Calculated properties

When BaSrMn2O6 (Fm-3m) is calculated with r²SCAN, the computed least direct gap is 0.91 eV.
We ran HSE06 on hexagonal BeBO₂F (P6̄m2, hexagonal) and found that its computed least direct gap is 8.22 eV.
When Pb2O(OH)I (C2/m) is calculated with HSE06, the computed least direct gap is 2.89 eV.
We ran HSE06 on orthorhombic ordered YBr₀.₅Cl₂.₅ (Amm2, orthorhombic) and found that its computed least direct gap is 4.39 eV.
We ran HSE06 on hexagonal barium copper antimonide (BaCuSb) (P6₃/mmc, hexagonal) and found that its computed least direct gap is 0.76 eV, its density is 6.07 g/cm³ and its energy above competing phases is -77 meV/atom.
We ran r²SCAN on monoclinic mercury gold sulfide (HgAu₂S₂) (P2₁, monoclinic) and found that its computed least direct gap is 1.60 eV.
We ran HSE06 on Cs2Te (P-62m) and found that its computed least direct gap is 2.31 eV. As measured, Cs2Te (Pnma) has a band gap of 3.3 eV.
We ran HSE06 on orthorhombic thallium lead chloride (TlPbCl₃) (Cmcm, orthorhombic) and found that its computed least direct gap is 3.81 eV.
We ran r²SCAN+U on orthorhombic FeMoO₄Br (Imm2, orthorhombic) and found that its computed least direct gap is 1.99 eV.
When cubic Li₆BeMoO₆F₂ (Fm3̄m, cubic) is calculated with HSE06, the computed least direct gap is 3.75 eV.
We ran HSE06 on cubic aluminum nitride (AlN) (F4̄3m, cubic) and found that its computed least direct gap is 5.55 eV. As measured, AlN (F-43m) has a smallest direct gap of 5.93 eV (film, spectroscopic ellipsometry).
We ran HSE06 on orthorhombic rubidium cobalt oxide (RbCoO₂) (Cmcm, orthorhombic) and found that its computed least direct gap is 3.94 eV.